Formula & Symmetry & Theory & Result & experimental value \\
\hline
KFe4(PO4)3 & P21/c & r2SCAN+U & Vzz at the K nucleus 2.13 ×10²¹ V/m²; ηQ(K) 0.62; K NQCC (absolute value) 3.10 MHz; highest NQR transition frequency for K 1.65 MHz & - \\
LiLaZn2Ge2 & P-3m1 & DFT-r2SCAN & La-5d N(EF) per eV per La atom 0.19; La-4f N(EF) per eV per La atom 0.063; Zn-3d N(EF) per eV per Zn atom 0.004; Ge-4s N(EF) per eV per Ge atom 0.003; Ge-4p N(EF) per eV per Ge atom 0.14 & - \\
SrPd2Ag2Al & Cmmm & DFT-r2SCAN & average net Bader charge per Sr atom 1.42 e; average net Bader charge per Pd atom -0.86 e; average net Bader charge per Ag atom -0.54 e; average net Bader charge per Al atom 1.37 e & - \\
NbWNi14 & P4/mmm & DFT-r2SCAN & smallest nickel–nickel separation d_min 2.46 Å; minimum W–Ni interatomic distance 2.52 Å; minimum Nb–Ni interatomic distance 2.53 Å & - \\
trigonal lithium sodium sulfate & - & DFT-r2SCAN & volume 11.7 Å³ per atom & volume = 11.83 Å³/atom (296 K, diffraction) \\
Y3Fe2Al3O12 & Ia-3d & r2SCAN+U & volume 11.3 Å³ per atom & - \\
SrGaSi & Pmmm & DFT-r2SCAN & σ_abs/V for a small spherical nanoparticle in water at λ = 400–700 nm 12 μm²/μm³; σ_abs/V for a small spherical nanoparticle in water at λ = 700–1350 nm 11 μm²/μm³ & - \\
C5H8N6O & P-1 & r2SCAN+rVV10 & elastic constant C45 6.7 GPa; elastic constant C46 5.4 GPa; elastic constant C56 3.8 GPa & - \\
HfZrSi & P-62m & DFT-r2SCAN & volume 19.3 Å³ per atom & - \\
La12Co6Zn & Im-3 & DFT-r2SCAN & magnetization M 0.05 μB per atom & - \\
La2Ni9Zn & Cmmm & DFT-r2SCAN & volume 14.2 Å³ per atom & - \\
CsAuBr2F & I4/mmm & r2SCAN+rVV10 shifted to the HSE06 gap & ordinary-ray index of refraction at a wavelength of 589 nm 0.75; refractive index along the c axis at 589 nm 1.87 & - \\